C3I3N3 in R-3c, at 4.5 GPa by HSE06+D3 → volume 18.3 Å³ per atom
CSe2 in P42/mnm, at 4.5 GPa by SevenNet-l3i5+D3(BJ) (machine-learned potential) → volume 20.6 Å³ per atom
Sc2FeIr2CoAl2 in P-4m2 by PBEsol → volume 13.9 Å³ per atom
Cr3Si-type Nb3Si, under uniaxial strain of +2.4% in the [001] direction by PET-OMat-S (machine-learned potential) → volume 17.0 Å³ per atom [observed: unstrained Nb3Si (Pm-3m): volume 18.79 Å³/atom (diffraction)]
BaOsF6 in R-3m by r2SCAN+D3(BJ)-ATM → volume 14.6 Å³ per atom
Hg3S2Se in P6_3mc, ε_biax = +3% in the (0001) plane by r2SCAN → volume 28.2 Å³ per atom
Cd2Zn4S3Se3 in P3m1 by HSE06 → volume 23.2 Å³ per atom
Cu2ZnGaTe4 in Ama2 by r2SCAN → volume 27.0 Å³ per atom